First-principles data

When the neutral V_Zn defect in Te1 Zn1 (32-atom host supercell) is calculated with DFT-r2SCAN (remark: doubtful), the net spin moment of the cell is 0.238 μB and the largest spin moment on one atom is 0.022 μB.
When the neutral Zr_Ti defect in Hf1 N4 Ti1 Zr2 (Pmm2, No. 25) (32-atom supercell, referenced to the pure elements) is calculated with DFT-r2SCAN, the formation energy is -0.43 eV.
We ran DFT-r2SCAN on a (11-20) slab of C2 Mo1 Ta1 (P-6m2, No. 187) (film thickness 7.4 Å) and found that its density of states within about 0.2 eV of the Fermi level is 0.554 states/eV per atom.
We ran DFT (LDA) on a (010) slab of Ge1 Si1 Ti1 (Fdd2, No. 43) (film thickness 10.8 Å) and found that its work function is 4.19 eV.
We ran PET-MAD-S 1.6 (machine-learned potential) on Cr1 Mo1 O9 W1 (P2/m, No. 10) and found that its volume is 14.2 Å³/atom.
We ran r²SCAN+D3(BJ) on a neutral W vacancy (site 1 of 2) in W2Mo2S7Te (P3m1) (36-atom cell) and found that its mean outward shift of the defect site's first shell of neighbours is 0.027 Å and its largest shift of a host atom is 0.323 Å.
We ran DFT-PBEsol on a (001) slab of theta-Al₂O₃ (C2/m, No. 12) (film thickness 10.9 Å) and found that its mean distance to the nearest neighbour is 1.768 Å, its distance between the film's outermost nuclei is 9.913 Å and its shortest distance between two atoms is 1.710 Å.
We ran DFT-PBEsol on Hf1 Te8 W1 (P422, No. 89) and found that its volume is 28.6 Å³/atom.
When HfTiO4 (Pc) is calculated with DFT-PBEsol, the computed band gap is 2.90 eV. Experiment gives HfTiO4 (orthorhombic, Pbcn) an optical gap of 3.42 eV (nanostructure, nanocrystalline sputtered film, allowed indirect transition, optical transmission).
We ran HSE06@PBE on a nanosheet of Cd1 Mo1 O6 Te1 (P-42₁m, No. 113) (N = 2 layers) and found that its ionization energy is 8.94 eV.
We ran DFT-PBE on a neutral O vacancy (site 1 of 4) in HfZrO4 (Pc) (24-atom cell) and found that its mean outward shift of the defect site's first shell of neighbours is 0.002 Å and its largest shift of a host atom is 0.064 Å.
When the S_Cl defect in Cl6 K2 Pd1 (Fm-3m, No. 225) (16.7% S-doped) is calculated with DFT-PBE, the net spin moment of the cell is 1 μB and the largest spin moment on one atom is 0.504 μB.
We ran LAK on Cd substituting for In in Au3AgIn (P3m1) (1 in 6) (remark: doubtful: it includes the strain energy of another functional's geometry) and found that its substitution energy is 0.08 eV.
When the I_S defect in Pd2 S1 Se3 (P2₁, No. 4) (1/4 substitution) is calculated with PET-OMat-S (machine-learned potential) (remark: doubtful: it includes the strain energy of another functional's geometry), the substitution energy is 0.97 eV.
We ran DFT-PBE on a nanosheet of C (R-3m, No. 166) (N = 3 layers) and found that its work function is 4.34 eV. In the lab, C (graphene, P63/mmc) shows a work function of 4.31 eV (monolayer, film, 300 K, scanning Kelvin probe microscopy with gold-calibrated tip).
We ran WC on Al3 Mn1 Ni4 (Im-3m, No. 229) (remark: not the ground state; doubtful: it includes the strain energy of another functional's geometry) and found that its energy of mixing from NiAl and NiMn in the Pm-3m structure is -16.77 meV/atom.
When Mn substituting for Si in Ge5Si (P63mc) (1 in 6) is calculated with DFT-HSE06 (remark: doubtful: the moment doesn't fit the electron count, so bands are partly filled on this k-mesh), the computed gap between filled and empty levels is 0.000 eV, the net spin moment of the cell is 4 μB and the largest spin moment on one atom is 4.081 μB.
We ran DFT-HSE06 on the Al_Si defect (next to 1 Si and 3 Sn) in Ge1 Si2 Sn1 (P3m1, No. 156) (1/18 substitution) (remark: doubtful) and found that its net spin moment of the cell is 2.995 μB.
We ran DFT-PBEsol on a (010) slab of Fe1 Mo1 (Cmme, No. 67) (film thickness 6.3 Å) and found that its net magnetic moment is 1.03 μB/atom.
When a (10-10) slab of wurtzite ZnSe (P6₃mc, No. 186) (film thickness 3.4 Å) is calculated with DFT-PBEsol, the electron affinity is 3.44 eV. As measured, ZnSe (cubic, F-43m) has an electron affinity of 4.09 eV.
We ran BLYP on a (101) slab of CuAl2-type Zr₂Fe (film thickness 8.3 Å) and found that its work function is 2.75 eV.
We ran DFT-PBEsol on a (010) slab of S1 Se1 Zn2 (Cm, No. 8) (film thickness 7.8 Å) and found that its surface energy is 0.45 J/m2.
We ran DFT (LDA) on a nanosheet of FeOCl-type ZrNI (N = 2 layers) and found that its hole mass (harmonic mean over directions) is 0.271 m_e.
We ran WC on the neutral Ti_Ge defect in Ge1 Si1 Ti2 (C2/m, No. 12) (+2.4% biaxial strain in the (001) plane of the ordered structure, 36-atom supercell, referenced to the pure elements) (remark: doubtful: it includes the strain energy of another functional's geometry) and found that its formation energy is -0.26 eV.